Computed values

| formula | symmetry | system | measured | functional | calculated VBM–CBM gap [eV] |
|---|---|---|---|---|---|
| RuAg6Ir2 | Immm | - | - | r²SCAN | 0.0 |
| Al₃AsSb₂ | I-4m2, #119 | - | - | TASK | 2.0 |
| calcium carbonate-IIIb | - | (100) surface, slab thickness = 8.7 Å | - | HISS | 6.8 |
| Co₅Ni | P-62m, #189 | (10-10) surface, slab thickness = 7.4 Å | - | HSE06 | 0.0 |
| Ca₄N₂BrI | R-3m, #166 | (11-20) surface, slab thickness = 3.7 Å | - | HISS+SOC | 2.3 |
| orthorhombic SrCuO₂ | - | (100) surface, slab thickness = 7.2 Å | SrCuO2 (Cmcm): optical gap 1.42 eV (roughly, for light polarised along the Cu–O chains, at 300 K, by optical absorption and photoreflectance, on a single crystal) | r²SCAN | 0.0 |
| TiWCrCo₅ | Amm2, #38 | - | - | PBEsol+DMFT | 0.0 |
| Ba5AgZn4 | P4/mmm | - | - | r²SCAN | 0.0 |
| zirconium(IV) selenide | R-3m, #166 | nanosheet, number of layers: 2 | ZrSe2 (P-3m1): band gap 1.1 eV (film, doped, 1 layer, 300 K, ARPES) | N12-SX | 1.1 |
| Ba₂MgSn₆ | P-3m1, #164 | (10-10) surface, slab thickness = 6.0 Å | - | HISS | 0.0 |
| TaNiAl₆ | C2, #5 | - | - | r²SCAN+rVV10 | 0.0 |
| BeSeO | P2₁3, #198 | - | - | DD-r²SCANH | 2.7 |
| Nb5Mn | P4/mmm | - | - | r²SCAN | 0.0 |
| InGa2BAs4 | R3m | (11-20) surface, 5.9 Å film | - | HSE06 | 0.7 |
| AcCN₂F | P2₁/m, #11 | (010) surface, slab thickness = 8.2 Å | - | mBEEF | 3.8 |
| SrMgSi | Pnma, #62 | (100) surface, slab thickness = 15.5 Å | - | HSE06 | 0.3 |